Computed values

We ran r²SCAN on Ag2AlBiO4 [P2/m] and found that its mean atomic volume is 14.2 Å³ per atom.
We ran GGA-PBEsol on PtPdSi [Pnma] and found that its mean atomic volume is 14.3 Å³ per atom.
We ran rev-vdW-DF2 on monoclinic Ba₂BiSb₃O₈ [Cm, no. 8] and found that its mean atomic volume is 20.4 Å³ per atom.
We ran GGA-PBEsol on orthorhombic GaAl₄As₄Sb [Imm2, no. 44] (biaxially strained by -0.75% in the (001) plane) and found that its mean atomic volume is 23.9 Å³ per atom.
When orthorhombic YCuS₂ [Pnma, no. 62] is calculated with SevenNet-l3i5 (machine-learned potential), the mean atomic volume is 20.9 Å³ per atom. In the lab, it shows a volume of 21.06 Å³/atom (diffraction).
We ran r²SCAN on orthorhombic Ti₃CoPd₂Ge₃ [Amm2, no. 38] and found that its mean atomic volume is 14.9 Å³ per atom.
When tetragonal MgZnCu₂N [P4/mmm, no. 123] is calculated with TM, the mean atomic volume is 13.2 Å³ per atom.
We ran GGA-PBEsol on YSc2In2N5 [R3m] (+0.5% uniaxial strain along [0001]) and found that its mean atomic volume is 12.4 Å³ per atom.